Computed values

hybrid DFT (HSE06) predicts that NaMgBiO4 [I-4] (at 20 GPa) has a calculated lowest direct band-gap energy E<sub>dir</sub> of 2.025 eV.

r2SCAN+rVV10 predicts that Al<sub>4</sub>CuIr<sub>2</sub>Ni [Cmmm] has an E<sub>form</sub> of -0.73 eV atom⁻¹.

DFT-PBEsol gives AgInPdPt [Pmmm] a Voigt-Reuss-Hill Poisson ratio ν<sub>VRH</sub> of 0.335, a polycrystalline longitudinal sound velocity of 4.331 km/s, a polycrystalline transverse sound velocity of 2.155 km/s and a Θ<sub>D</sub> (elastic) of 284.3 K.

DFT (r2SCAN) gives In2CuAsSe2 [No. 119] (-3% (001) biaxial strain) an a of 4.085 Å, a unit-cell edge length c of 18.17 Å, a ρ of 5.761 g/cm^3, a mean nearest-neighbour distance of 2.510 Å, a smallest first-neighbour distance of indium of 2.600 Å and a d<sub>max</sub> from In to its first coordination shell of 2.618 Å.

SevenNet-0 (machine-learned potential) predicts that ordered RuCuZn<sub>1.5</sub>Cd<sub>0.5</sub> [Fmmm] (+2% (001) biaxial strain) (remark: without LO-TO splitting) has a maximum zone-center phonon frequency (no LO-TO splitting) of 231 cm-1.

r2SCAN+D3(BJ) gives TiAs2O6Cl2 [P-3] a mean atomic volume of 19.7 Å^3/atom.

hybrid DFT (HSE06) gives Ni<sub>2</sub>PtSi<sub>4</sub> [R-3m] (pressure: 9 GPa) a mean atomic volume of 12.9 Å^3/atom.

DD-RSH-CAM predicts that In<sub>4</sub>O<sub>8</sub>Sn [C2/m] (-2.4% strain applied along the [001] axis) has a calculated bandgap energy of 4.12 eV.

DFT-PBEsol predicts that GeS<sub>2</sub> [Pna2<sub>1</sub>] (remark: without LO-TO splitting) has a maximum zone-center phonon frequency (no LO-TO splitting) of 408 cm-1.

DFT (r2SCAN) predicts that AlScZr<sub>2</sub> [P4/mmm] (remark: without LO-TO splitting) has a maximum zone-center phonon frequency (no LO-TO splitting) of 246 cm-1.

r2SCAN+D3(BJ) predicts that C<sub>2</sub>Si<sub>2</sub>Ti<sub>3</sub>V [Pm] has an E<sub>form</sub> of -0.78 eV atom⁻¹.

MACE-MPA-0 (machine-learned potential) gives CaO<sub>8</sub>Sn<sub>3</sub>Sr [Cm] a Hill-averaged shear modulus G<sub>H</sub> of 43.12 GPa, a Hill-averaged Young's modulus of 113.4 GPa, a maximum zone-centre phonon frequency ω<sub>max</sub> of the modelled cell of 577.5 cm-1, a ΔE<sub>mix</sub> vs. C2/m Ca<sub>2</sub>Sn<sub>3</sub>O<sub>8</sub> and C2/m Sr<sub>2</sub>Sn<sub>3</sub>O<sub>8</sub> of 4.167 meV atom⁻¹, a Voigt-Reuss-Hill Poisson ratio ν<sub>VRH</sub> of 0.315 and a polycrystalline longitudinal sound velocity of 5.522 km/s.

In the lab, unstrained GdVO4 (I41/amd) shows a volume of 13.63 Å³/atom (diffraction). HISS predicts that GdVO4 [P4/nbm] (-2% uniaxial strain along [110]) has a mean atomic volume of 11.9 Å^3/atom.

DFT (r2SCAN) gives CdZn4S2Te3 [Cm] an average ε<sub>∞</sub> of 7.008 and a polarization-averaged long-wavelength refractive index of 2.647.

HSEsol predicts that B7P2As3Sb2 [R3m] has a calculated lowest direct band-gap energy E<sub>dir</sub> of 2.064 eV.

PET-OMat-S (machine-learned potential) gives Ag<sub>5</sub>Cu<sub>2</sub> [C2/m] (remark: without LO-TO splitting) a maximum zone-center phonon frequency (no LO-TO splitting) of 171 cm-1.

hybrid DFT (HSE06) predicts that GeMgO<sub>4</sub>Sn<sub>2</sub> [I4mm] has a calculated bandgap energy of 2.07 eV.

DFT-PBEsol predicts that NbPt<sub>2</sub>Zn [P4/mmm] has a mean atomic volume of 14.9 Å^3/atom.

hybrid DFT (HSE06) predicts that HfInSc<sub>2</sub> [P4/mmm] has a mean atomic volume of 23.0 Å^3/atom.

PBEsol+U predicts that Eu<sub>2</sub>FeH<sub>6</sub> [Fm-3m] has a highest spin magnetic moment among all atomic sites of 6.835 Bohr magnetons.

DFT-PBEsol predicts that In<sub>4</sub>S<sub>3</sub>Sn [I4/mmm] has a bulk modulus B of 63 GPa.

DFT (LDA) predicts that CNNbTa [P31m] has an average DOS within approximately ±0.4 eV of the Fermi level of 0.393 states/eV per atom.

DFT (r2SCAN) gives ZrNiZnAl [P-6m2] an electron-phonon resistivity at 300 K of 37.2 micro-ohm cm.

MACE-MPA-0 (machine-learned potential) gives LaRu<sub>2</sub>Sn<sub>2</sub>Y [P4mm] a mean atomic volume of 24.5 Å^3/atom.

DFT (r2SCAN) gives GaIn<sub>2</sub>N<sub>3</sub> [P-3m1] (+0.75% strain applied along the [0001] axis) an average transverse strain of -0.143 %.

DFT (r2SCAN) gives O<sub>2</sub>Ti<sub>3</sub>VZr<sub>2</sub> [Imm2] (-1.2% strain applied along the [010] axis) an a of 4.640 Å, a b of 5.894 Å, a unit-cell edge length c of 8.354 Å, a ρ of 5.945 g/cm^3, a mean nearest-neighbour distance of 2.129 Å and a smallest first-neighbour distance of zirconium of 2.320 Å.

In the lab, unstrained OTi6 (P-31m) shows a volume of 15.43 Å³/atom (diffraction). DFT (r2SCAN) gives OTi<sub>6</sub> [P-31m] (-2% strain applied along the [11-20] axis) a mean atomic volume of 15.1 Å^3/atom.

MACE-MPA-0 (machine-learned potential) gives CdNa<sub>2</sub>O<sub>4</sub>Sn [I-4] a c<sub>44</sub> of 31.36 GPa, a Voigt-Reuss-Hill Poisson ratio ν<sub>VRH</sub> of 0.352, a polycrystalline longitudinal sound velocity of 4.175 km/s, a polycrystalline transverse sound velocity of 1.997 km/s and a Θ<sub>D</sub> (elastic) of 262.2 K.

DFT-PBEsol gives AlBGa<sub>4</sub>Sb<sub>6</sub> [P3m1] a mean atomic volume of 26.8 Å^3/atom.

PET-OMAD-S (machine-learned potential) gives HfLiPbRh [F-43m] a bulk modulus B of 125 GPa.

DFT-PBEsol predicts that La2CoGaSb [P4/mmm] has a c<sub>33</sub> of 192.5 GPa, a c<sub>44</sub> of 35.85 GPa, a Voigt-Reuss-Hill Poisson ratio ν<sub>VRH</sub> of 0.294, a polycrystalline longitudinal sound velocity of 3.981 km/s, a polycrystalline transverse sound velocity of 2.149 km/s and a Θ<sub>D</sub> (elastic) of 245.6 K.

r2SCAN+SOC gives AgLuSe<sub>3</sub>Sr [C2/m] (remark: doubtful: it includes the strain energy of another functional's geometry) an E<sub>form</sub> of -1.70 eV atom⁻¹.